Calculated properties

Formula, Symmetry, Case, Method, Remark, Result, observed
Mn4N, P-43m, -, DFT (PBEsol), doubtful, volume 10.1 Å³/atom, Mn4N (Pm-3m): volume = 11.57 Å³/atom (diffraction)
sodium thioarsenate, P-42₁c, +1.2% biaxial strain parallel to (100), DFT (PBE), -, "energy relative to the unstrained cell 0.617 meV/atom; mean in-plane stress, positive in tension 0.526 GPa", -
Bi₂YO₄Cl, P4/mmm, +2.25% [001] uniaxial strain, PET-MAD-S 1.6 (machine-learned potential), -, "energy relative to the unstrained cell 1.976 meV/atom; uniaxial stress, positive in tension 1.689 GPa", -
LaCuSTe, P21/c, +0.75% biaxial strain in the (010) plane, DFT (PBEsol), -, mean electron mass 0.27 m_e, -
LuYO₃, R32, -, DFT (PBE), -, lowest optical phonon at the zone centre (negative if imaginary) 125.1 cm⁻¹, -
lithium hexafluoroarsenate, R-3, +0.8% biaxial strain parallel to (0001), DFT (r2SCAN), "doubtful: the pseudopotential, basis or grid may have caused an error", density 3.574 g/cm³, -
Cr₃GeO₈, Pmmm, -, DFT-LDA, -, net moment 0.50 μB/atom, -
zinc-blende hafnium nitride, -, -, DFT (PBEsol), doubtful: it includes the strain energy of another functional's geometry, energy relative to the rocksalt structure 342.2 meV/atom, -
gamma-CuTi, -, -, DFT (PBEsol), -, volume 13.8 Å³/atom, volume = 14.22 Å³/atom (diffraction)
Cu2Sb-type manganese aluminum germanide, P4/nmm, -2% [001] uniaxial strain, DFT (PBE), -, net moment 0.59 μB/atom, "unstrained MnAlGe (Cu2Sb type, P4/nmm): saturation moment per atom = 0.567 μB"
greenockite (cadmium sulfide), -, -, DFT-LDA, -, energy relative to the zinc blende structure -1.07 meV/atom, -
gamma-tungsten trioxide, -, +1.6% biaxial strain parallel to (001), DFT (PBEsol), -, "energy relative to the unstrained cell 2.031 meV/atom; mean in-plane stress, positive in tension 1.275 GPa", -